Calculated properties

According to HSE06, TiFe4S4 in I4/m (remark: doubtful) has a largest on-site spin moment of 3.173 μB. According to r2SCAN+rVV10, YCrF$_{6}$ in Fm$\bar{3}$m, No. 225 (lattice fixed to that of YTiF$_{6}$) has a largest on-site spin moment of 2.569 μB. According to HSE06, ZrMn$_{2}$O$_{6}$ in P$\bar{3}$1m, No. 162 (lattice fixed to that of TiMn$_{2}$O$_{6}$) has a largest on-site spin moment of 2.628 μB. At the LAK level, MnTe in I$\bar{4}$m2, No. 119 shows a largest on-site spin moment of 4.388 μB. As measured, MnTe (NiAs type, P63/mmc) has an ordered moment of 5 μB (for Mn). At the r2SCAN+rVV10 level, Cd$_{2}$MnS$_{3}$ in P6$_{3}$mc, No. 186 (lattice fixed to that of Cd$_{2}$ZnS$_{3}$) shows a largest on-site spin moment of 4.376 μB. According to HSE06, Eu$_{4}$SeTe$_{3}$ in R$\bar{3}$m, No. 166 has a largest on-site spin moment of 6.960 μB. According to HISS, MnNiPdSe6 in P312 (remark: not the ground state) has a largest on-site spin moment of 3.850 μB. At the r2SCAN+rVV10 level, AuCrS2 in R-3m shows a largest on-site spin moment of 2.878 μB. According to EV93, ScSbNi2O6 in R3 (-1.5% biaxial strain in the (11-20) plane) (remark: not the ground state) has a largest on-site spin moment of 1.604 μB. When unstrained ScSbNi2O6 (R3) is measured, the ordered moment is 1.72 μB (for Ni, 4 K, neutron powder diffraction). At the LDA level, Ba6CoNi2Ge3 in Cm (remark: doubtful) shows a largest on-site spin moment of 0.000 μB. At the PBEsol level, Rb$_{2}$CuBr$_{3}$Cl in Amm2, No. 38 (lattice fixed to that of Rb$_{2}$AgBr$_{3}$Cl) shows a largest on-site spin moment of 0.408 μB. According to optB88-vdW, V$_{3}$GaO$_{8}$ in Cm, No. 8 (uniaxial strain ε = -3.6% along [010]) has a largest on-site spin moment of 1.248 μB. According to PBEsol+SOC, MnHgCl2 in C2/m (+2.4% biaxial strain in the (010) plane) has a largest on-site spin moment of 4.380 μB and a maximum on-site orbital magnetic moment (absolute value) of 0.003 μB. At the PBEsol+U level, LiFeI4 in I-4 (remark: not the ground state) shows a largest on-site spin moment of 3.826 μB. According to r²SCAN, NiZrO$_{3}$ in R$\bar{3}$, No. 148 has a largest on-site spin moment of 1.687 μB. According to PBEsol+U, BaMnSO in P2$_{1}$/m, No. 11 has a largest on-site spin moment of 4.398 μB. According to HSE06, Gd$_{2}$Si$_{2}$O$_{7}$ in C2/m, No. 12 (under an applied pressure of 5 GPa) has a largest on-site spin moment of 6.924 μB. According to HSE06, CsLiMnTe$_{2}$ in I$\bar{4}$m2, No. 119 (+0.8% (001) biaxial strain) (remark: not the ground state) has a largest on-site spin moment of 4.654 μB, a strain-induced change in total energy of 0.548 meV atom⁻¹ and an average in-plane stress (σ$_{xx}$ + σ$_{yy}$)/2 (tensile > 0) of 0.326 GPa. According to MS-PBEl, YMoO3 in Pnma (remark: not the ground state) has a largest on-site spin moment of 2.436 μB. According to HSEsol, Eu$_{2}$Fe$_{4}$AsP$_{3}$ in Amm2, No. 38 (lattice fixed to that of Eu$_{2}$Pd$_{4}$AsP$_{3}$) has a largest on-site spin moment of 6.929 μB. According to r²SCAN, Ba$_{2}$CuNiO$_{4}$ in C2/m, No. 12 has a largest on-site spin moment of 0.564 μB. According to LDA, Na2MnSnI6 in R3 has a largest on-site spin moment of 4.208 μB and a hole effective mass m$_{h}$* harmonically averaged over directions of 0.548 m0. At the HSE06+D3(BJ) level, HfVI$_{6}$ in C2/m, No. 12 (+1.5% (0001) biaxial strain) shows a largest on-site spin moment of 2.580 μB. At the r2SCAN+rVV10 level, CaFeOS in P2$_{1}$, No. 4 (+2.4% (100) biaxial strain, out-of-plane dimension fixed) shows a largest on-site spin moment of 3.243 μB.